First-principles data

At the PBE level, Si₂GeO₆ (C2, #5) (+1.5% [100] uniaxial strain) (remark: doubtful) shows a hole eff. mass (directional harmonic avg.) of 3.284 m0.
At the PET-OMat-S (machine-learned potential) level, MnNi₃Al₂ (P4/mmm, #123) (ε = -2.25% along [100], all other strain components zero) shows a strain-induced change in total energy of 3.359 meV/atom and a stress along the uniaxial loading direction (positive for tension) of -4.130 GPa.
According to PBEsol, orthorhombic calcium titanate (+1% isotropic strain within the (001) plane) has a hole eff. mass (directional harmonic avg.) of 1.596 m0, a strain-induced change in total energy of 2.264 meV/atom and an average in-plane stress (tensile positive) of 3.335 GPa.
At the revPBE level, GaAlPSb (Pmm2, #25) (remark: doubtful: it includes the strain energy of another functional's geometry) shows an E_form of -0.3 eV atom⁻¹.
According to PET-MAD-S 1.6 (machine-learned potential), CdBe₃F₈ (C2/m, #12) (remark: without LO-TO splitting) has a highest-frequency Γ mode without LO–TO splitting of 787 cm^-1.
At the PBEsol level, Zr₂Ti₂CrN₅ (Immm, #71) (+4.5% [100] uniaxial strain) shows a calculated band gap of 0.0 eV.
In the lab, LaAl2 (Fd-3m) shows a density of 4.74 g/cm³ (X-ray density). According to PBEsol, LaAl2 (Cmmm) has a ρ of 4.713 g/cm3, a nearest-neighbor distance averaged over all atoms of 2.941 angstrom, a lattice parameter a of 4.465 angstrom, a b lattice parameter of 14.24 angstrom, a c lattice constant of 4.275 angstrom and a mean distance d_avg of the 12 nearest atoms from the Al site of 3.150 angstrom.
At the r²SCAN level, CdHgS₂ (Cm, #8) (ε = +1% along [100], all other strain components zero) shows a hole eff. mass (directional harmonic avg.) of 0.217 m0, a strain-induced change in total energy of 0.517 meV/atom and a stress along the uniaxial loading direction (positive for tension) of 0.833 GPa.
At the PBE level, CuAl₂ (copper dialuminide) (P-3m1, #164) (constrained to the NiAl₂ lattice) shows a density of states N(E) averaged over approximately E_F ± 0.2 eV of 0.239 states/eV per atom.
As measured, Pt (Fm-3m) at ambient pressure has a volume of 15.09 Å³/atom (diffraction). At the GFN1-xTB (tight binding) level, Pt (platinum) (Fm-3m, #225) (at 5 gigapascals) shows a volume of 17 Å3/atom.
At the r²SCAN level, InBAsSb (Pmm2, #25) shows a volume of 23 Å3/atom.
At the r²SCAN level, MgCdSe₂ (R3m, #160) (remark: doubtful: it includes the strain energy of another functional's geometry) shows an E_form of -1.1 eV atom⁻¹.
At the PBE+U level, CaPbTi₂O₆ (Pmm2, #25) (remark: doubtful) shows a hole eff. mass (directional harmonic avg.) of 1.380 m0.
At the MACE-MPA-0+D3(BJ) (machine-learned potential) level, MnGa2O4 (Fd-3m) (+1.5% uniaxial strain along [110]) shows a strain-induced change in total energy of 1.205 meV/atom and a stress along the uniaxial loading direction (positive for tension) of 2.318 GPa.
According to PBEsol, BaAl₄ (I4/mmm, #139) (at 4 gigapascals) has a volume of 22 Å3/atom.
According to r²SCAN, Ge5Si11 (Pm) has a lattice parameter a of 6.712 angstrom, a b lattice parameter of 3.879 angstrom, a c lattice constant of 12.82 angstrom, a ρ of 3.344 g/cm3, a nearest-neighbor distance averaged over all atoms of 2.367 angstrom and a ∠(a, c) of the conventional cell of 90.01 °.